Simulation summary

Task: estimate the evGW0@r2SCAN result for GeHf$_{2}$O$_{8}$Zr (C2/m).
Answer: calculated smallest valence-to-conduction band gap at the same k-point 4.450 eV

Task: estimate the PBEsol result for NiPd$_{5}$ (P$\bar{6}$2m).
Answer: lowest optical phonon frequency at Γ (imaginary shown as negative) 89.45 cm-1

Task: estimate the r2SCAN result for As$_{2}$CrPt$_{3}$ (Ibam) (remark: not the ground state).
Answer: magnetic moment 0.47 Bohr magnetons per atom

Q: What does PET-OMat-S (machine-learned potential) give for MgHg2Zn2Se5 (R3m)?
A: The arithmetic mean of the Voigt and Reuss shear moduli is 17.41 GPa, the E$_{Hill}$ is 46.46 GPa, the elastic modulus C$_{11}$ is 69.75 GPa, the elastic modulus C$_{12}$ is 35.35 GPa, the elastic modulus C$_{13}$ is 32.07 GPa and the elastic modulus C$_{33}$ is 82.53 GPa.

Q: What does HISS+SOC give for C$_{18}$H$_{10}$Cl$_{2}$Sb$_{2}$O$_{4}$ (P2$_{1}$/c)?
A: The calculated band gap is 0.00 eV.

Q: What does PET-OMat-S (machine-learned potential) give for CPV$_{3}$ (Cmcm) (biaxial ε$_{∥}$ = +1%, (001) plane)?
A: The volume is 11.5 A^3/atom.

Task: estimate the HSE06 result for Cs2UO2Cl4 (C2/m) (+2.25% biaxial strain in the (001) plane) (remark: doubtful).
Answer: effective mass of electrons 8.02 m_e

Q: What does r2SCAN give for CCr$_{2}$Sc$_{2}$Si$_{2}$ (C2/m) (P = 16 GPa)?
A: The electronic DOS in a window of about ±0.2 eV centered on the Fermi energy is 0.312 states/eV per atom.

Q: What does r2SCANh give for CdO$_{6}$Sc$_{2}$Sn (R3) (+1% uniaxial strain parallel to [0001])?
A: The calculated smallest valence-to-conduction band gap at the same k-point is 4.107 eV and the median optical transition energy is 9.232 eV.

Q: What does EV93 give for Ba$_{4}$O$_{5}$Zn (I4)?
A: The effective mass of electrons is 0.49 m_e.

Q: What does rev-vdW-DF2 give for TeZr$_{2}$ (Cmcm) (biaxial ε$_{∥}$ = +1.5%, (010) plane)?
A: The calculated band gap is 0.00 eV.

Q: What does r2SCAN give for FeNiRh$_{4}$Zr$_{2}$ (Cmmm)?
A: The ΔE$_{f}$ is -0.65 eV/atom.

Task: estimate the HSE06 result for platinum monogermanide (P6$_{3}$/mmc) (using the ZrGe cell parameters) (remark: doubtful).
Answer: mean Fermi velocity ⟨v$_{F}$⟩ 8.787 10⁵ m/s

Q: What does PBEsol give for Ba$_{4}$Br$_{4}$Si (C2/m)?
A: The average distance from the Br site to the atoms in its nearest-neighbour shell is 3.344 Å.

Q: What does PBEsol give for Co$_{2}$CrGe (P4/mmm)?
A: The unit-cell parameter a is 3.917 Å, the c lattice constant is 2.967 Å, the density is 8.846 g/cm³, the mean distance to the closest neighbouring atom is 2.457 Å, the minimum first-shell distance around Ge is 2.457 Å and the maximum first-shell Ge–neighbour separation r$_{max}$ is 2.967 Å.

Task: estimate the r2SCAN+D3(BJ) result for C$_{3}$H$_{6}$N$_{8}$O (P2$_{1}$/c) (P = 2 GPa).
Answer: unit-cell parameter a 8.099 Å, lattice parameter b 7.046 Å, c lattice constant 11.69 Å, density 1.833 g/cm³, mean distance to the closest neighbouring atom 1.191 Å and minimum first-shell distance around N 1.020 Å
In experiments on C3H6N8O (P21/c), a = 8.538 Å (single crystal, 115.75 K, single-crystal X-ray diffraction, on the paper's own axes).

Q: What does vdW-DF2 give for MnNb$_{2}$Zr (P4/mmm) (+1.5% uniaxial strain parallel to [110])?
A: The volume is 18.5 A^3/atom.

Q: What does PBEsol give for CoPt (P$\bar{3}$m1) (biaxial ε$_{∥}$ = -0.5%, (0001) plane)?
A: The electronic DOS in a window of about ±0.2 eV centered on the Fermi energy is 0.709 states/eV per atom, the mean Fermi velocity ⟨v$_{F}$⟩ is 4.918 10⁵ m/s, the spin polarization near E$_{F}$ is -44.91 %, the highest spin moment of any atom is 1.835 μ_B, the orbital magnetic moment of the most magnetic element is 0.080 μ_B and the energy relative to the unstrained structure is 1.034 meV per atom.
Experimentally, unstrained CoPt (P4/mmm) has an ordered moment of 1.7 μB (powder, for Co, neutron diffraction).

Q: What does rSCAN give for In2Al6P5As3 (P3m1)?
A: The effective mass of electrons is 0.38 m_e.

Q: What does r2SCAN give for chalcopyrite zinc silicon arsenide (under uniaxial strain of +3.6% in the [001] direction, other dimensions fixed)?
A: The effective mass of electrons is 0.08 m_e.

Q: What does r2SCAN give for SnTe$_{4}$Y$_{2}$ (P1) (P1 ordering)?
A: The effective mass of electrons is 0.65 m_e.

Task: estimate the MS2 result for aluminum arsenate (C222$_{1}$).
Answer: volume 15.2 A^3/atom
In experiments on AlAsO4 (P3121), the volume is 13.66 Å³/atom (diffraction).

Q: What does HSEsol give for NbRu$_{2}$Ti$_{2}$V$_{2}$Zr (P$\bar{4}$m2)?
A: The electronic DOS in a window of about ±0.4 eV centered on the Fermi energy is 0.526 states/eV per atom and the highest spin moment of any atom is 2.278 μ_B.

Q: What does PET-OMat-S (machine-learned potential) give for Cd$_{2}$SeTe (R3m) (using the Hg$_{2}$SeTe cell parameters)?
A: The bulk modulus B is 34 GPa.